Calculated properties

Formula, Space group, Case, Method, Remark, Result, experiment
AgCuLaZn₃, P6̄m2, -, SCAN+rVV10, -, density of states within about 0.2 eV of the Fermi energy 0.484 states/eV per atom, -
Al₃GaGe₄Pt₄, P4̄3m, -, PBEsol, -, mixing enthalpy with respect to F4̄3m PtAlGe and F4̄3m PtGaGe 0.214 meV/atom, -
Rb2ScInIBr5, P1, -, PBEsol, -, harmonic mean of the directional hole effective masses 0.757 m_e; arithmetic mean of the Voigt and Reuss shear moduli 4.89 GPa; polycrystalline Young's modulus (Hill) 13.33 GPa; maximum phonon frequency at Γ (simulation cell) 233.7 cm^-1; mixing enthalpy with respect to R3̄ Rb₂ScInI₆ and R3̄ Rb₂ScInBr₆ -2.947 meV/atom; Poisson's ratio (Voigt–Reuss–Hill average) 0.361, -
wurtzite CdTe, P63mc, at 4 GPa, r2SCAN, -, length of lattice vector a 4.502 Å; c 7.409 Å; density 6.129 g cm⁻³; mean distance to the closest neighbouring atom 2.764 Å; minimum distance from Te to its nearest neighbors 2.764 Å; maximum distance from Te to its first-shell neighbors 2.765 Å, "CdTe (hexagonal, P63mc) at ambient pressure: a = 4.57, c = 7.47 Å; CdTe (wurtzite, P63mc) at ambient pressure: density 5.9 g/cm³ (300 K)"
Al₂As₃Ga₄P₃, P4̄m2, uniaxially strained by +3% along [100], PBEsol, -, V/N 22 Å3/atom, -
C₄TaTi₂W, Pmm2, -, rev-vdW-DF2, -, V/N 11 Å3/atom, -
AlCuHf, Immm, -, PBEsol, without LO-TO splitting, highest-frequency Γ mode without LO–TO splitting 390 cm^-1, -
Cr3Si, Fm-3m, +1.6% uniaxial strain along [001], PBEsol, -, V/N 11 Å3/atom, unstrained Cr3Si (Pm-3n): volume 11.81 Å³/atom (diffraction)
CoZnZr, Cmcm, "[001] axis strained by +1.6%, remaining dimensions unchanged", MACE-MPA-0 (machine-learned potential), -, lowest optical-branch frequency at the BZ center (negative for an imaginary mode) 115.2 cm^-1, -
Cd2Zn3SSe4, R3m, -4.5% biaxial strain in the (11-20) plane, HISS, -, calculated bandgap energy 2.3 eV, -
A15 wolfram, -, (001) plane strained biaxially by +1.5%, AM05, -, density of states within about 0.2 eV of the Fermi energy 0.312 states/eV per atom; strain energy per atom 15.36 meV/atom; mean in-plane stress σ∥ (positive = tensile) 10.28 GPa, -
Pd4NiAu, P4/mmm, -, PBEsol+SOC, -, density of states within about 0.2 eV of the Fermi energy 1.282 states/eV per atom; maximum local spin moment 0.873 Bohr magnetons; maximum magnitude of the site-projected orbital moment 0.085 Bohr magnetons, -
Ga₂LaZn, R3̄m, -, HSE03, -, V/N 22 Å3/atom, -
hexagonal yttrium sesquioxide, P3̄m1, "[11̄00] axis strained by +2.25%, remaining dimensions unchanged", PBEsol, -, calculated bandgap energy 4.0 eV, unstrained Y2O3 (Ia-3): band gap 5.6 eV (approximate)
AlInN₄Sc₂, Pm, uniaxially strained by -2% along [010], r2SCAN, -, strain energy per atom 2.831 meV/atom; uniaxial stress σ (positive in tension) -3.438 GPa, -
Cd₅PbS₄Se₂, P3m1, -, PBEsol, -, harmonic mean of the directional hole effective masses 0.359 m_e, -
CaHfNa₂Te₄, P2/m, under 6 GPa pressure, PET-MAD-S 1.6 (machine-learned potential), without LO-TO splitting, highest-frequency Γ mode without LO–TO splitting 247 cm^-1, -
SrMgAgSn2, I-4m2, +1.5% uniaxial strain along [001], HSE06, without LO-TO splitting, highest-frequency Γ mode without LO–TO splitting 229 cm^-1, -
Ba₂HfS₂Te₂, I4/mmm, -, SevenNet-l3i5 (machine-learned potential), without LO-TO splitting, highest-frequency Γ mode without LO–TO splitting 273 cm^-1, -
AuGaS2, R-3m, -, AK13, -, effective mass of electrons 0.36 m_e, -
antiperovskite BiMg₃N, -, -, MVS, -, effective mass of electrons 0.23 m_e, -
Al₅IrRh₄, P4/m, -, LDA, -, density of states within about 0.2 eV of the Fermi energy 0.303 states/eV per atom, -
AgCaF₆Y, P3, -, PBEsol, -, density 5.200 g cm⁻³; mean distance to the closest neighbouring atom 2.307 Å; length of lattice vector a 6.098 Å; c 3.479 Å; mean Ag-site bond distance (CN = 6) 2.546 Å, -
YSc3, P63/mmc, -, HSE06, -, density of states within about 0.2 eV of the Fermi energy 1.577 states/eV per atom, -
CaMg₆Y, P6̄m2, -, r²SCAN+SOC, doubtful: it includes the strain energy of another functional's geometry, formation enthalpy -0.1 eV per atom, -
AlB2-type zirconium boride, P6/mmm, -, PBEsol, doubtful: two programs disagree under PBEsol, ρ(300 K) 5 μΩ cm, "resistivity 10 μΩ cm (AlB2-type hexagonal, ceramic, 300 K, four-probe ac resistivity)"
BaGe₂O₆Sr, Fm3̄m, -, HSE06, -, calculated lowest direct bandgap 1.516 eV, -
Cs6B2S5O, Pm, -, PBEsol, -, average ε∞ 2.491; orientationally averaged refractive index in the long-wavelength limit 1.578, -
AlGaN₄Sc₂, C2/m, -, r2SCAN, -, formation enthalpy -1.4 eV per atom, -
Pb₂SSeSn₂Te₂, P2/m, -, PBEsol, -, formation enthalpy -0.4 eV per atom, -
As₂Be₂LiNa, P3̄m1, -, r²SCAN+rVV10, doubtful: it includes the strain energy of another functional's geometry, formation enthalpy -0.5 eV per atom, -
GaPtTa, P6₃/mmc, -, PET-OMat-S (machine-learned potential), -, lowest optical-branch frequency at the BZ center (negative for an imaginary mode) 49.04 cm^-1, -